Computed values

[HSE06] tetragonal UPt2Si2 in I4/mmm: magnetic moment = 0.05 μB per atom
[r²SCAN] HfFeCu4 in F-43m: magnetic moment = 0.34 μB per atom
[LDA] tetragonal CaMn2P2 in I4/mmm, +0.5% biaxial strain in the (001) plane: magnetic moment = 0.35 μB per atom
[GGA-PBEsol] trigonal HfZrVS6 in P3m1: magnetic moment = 0.11 μB per atom
[r²SCAN] Cs2LiVI6 in P-3m1, +3% uniaxial strain along [0001], other dimensions held: magnetic moment = 0.20 μB per atom
[HSE06] inverse Heusler Mn2CoGe in F-43m, -2.25% biaxial strain in the (001) plane (remark: doubtful: the run may have ended in a false, metastable or unconverged electronic or spin state): magnetic moment = 2.25 μB per atom; vs experiment: unstrained Mn2CoGe (F-43m): saturation moment per atom = 0.7475 μB (polycrystal, 5 K, SQUID)
[LDA] half-Heusler NiMnSb in F-43m: magnetic moment = 1.33 μB per atom; vs experiment: saturation moment per atom = 1.317 μB (half-Heusler, MgAgAs-type C1b, single crystal, 2 K, SQUID-VSM magnetometry)
[optB88-vdW] MgTaCo4Ga2 in P4/mmm: magnetic moment = 0.14 μB per atom
[LDA] cubic MoPt3 in Pm-3m: magnetic moment = 0.00 μB per atom
[rVV10] tetragonal ZnCoSe2 in P-4m2 (remark: not the ground state): magnetic moment = 0.64 μB per atom
[r²SCAN] orthorhombic Fe3Al2 in Fdd2, -2.4% biaxial strain in the (010) plane: magnetic moment = 1.36 μB per atom
[GGA-PBEsol] MnFeIn in Pnma: magnetic moment = 1.82 μB per atom
[LDA] L10 CoPt, +2.25% shear strain between [100] and [001]: magnetic moment = 1.02 μB per atom; vs experiment: unstrained CoPt (P4/mmm): net moment = 1.2 μB/atom
[LDA] B2 TiAu in Pm-3m, at 7.5 GPa (remark: doubtful): magnetic moment = 0.00 μB per atom
[r²SCAN] tetragonal Ag2CoSiTe4 in I-42m, +2.4% biaxial strain in the (001) plane: magnetic moment = 0.37 μB per atom
[GGA-PBEsol] H4MnO2Cl2 in C2/m (remark: not the ground state): magnetic moment = 0.56 μB per atom
[vdW-DF-cx] orthorhombic NiGeO3 in Cmcm: magnetic moment = 0.40 μB per atom
[HSE06] D019 Fe3Ga in P63/mmc, spins parallel: magnetic moment = 1.99 μB per atom
[GGA-PBEsol] monoclinic CoNi in C2/m: magnetic moment = 1.17 μB per atom; vs experiment: Co0.5Ni0.5 (alloy, fcc, Fm-3m): saturation moment per atom = 1.173 μB (298 K)
[GGA-PBEsol] TiMn2Fe5 in I4/mmm, at 5 GPa (remark: doubtful): magnetic moment = 0.51 μB per atom
[SCAN+rVV10] ScAgCu2F8 in I-4: magnetic moment = 0.17 μB per atom
[GGA-PBEsol] tetragonal MnFe2Pt2Ni5 in P4mm, -1.2% uniaxial strain along [001]: magnetic moment = 1.21 μB per atom
[LDA] trigonal RuIr2Co2 in P-3m1, spins parallel: magnetic moment = 0.65 μB per atom
[r²SCAN] CoAg in R-3m, -0.8% biaxial strain in the (0001) plane: magnetic moment = 0.93 μB per atom
[HSE06+D3(BJ)] hexagonal VS2 (vanadium(IV) sulfide) in P6_3/mmc, on the lattice of NbS2: magnetic moment = 0.34 μB per atom
[r²SCAN] cubic FeRu7 in Fm-3m: magnetic moment = 0.26 μB per atom
[GGA-PBEsol] monoclinic Co2NiCu2 in C2/m, -2% uniaxial strain along [010]: magnetic moment = 0.73 μB per atom
[WC] TaWCo3Cu in R3m: magnetic moment = 0.42 μB per atom
[GGA-PBEsol] rutile vanadium(IV) oxide in P4_2/mnm, +3% uniaxial strain along [110], other dimensions held: magnetic moment = 0.33 μB per atom
[r²SCAN+rVV10] alpha-titanous chloride, on the lattice of CrCl3: magnetic moment = 0.25 μB per atom
[r²SCAN+rVV10] RuNi6Cu in P4/mmm: magnetic moment = 0.73 μB per atom
[OFR2] tetragonal Ag2FeCuP2O8 in P-4: magnetic moment = 0.36 μB per atom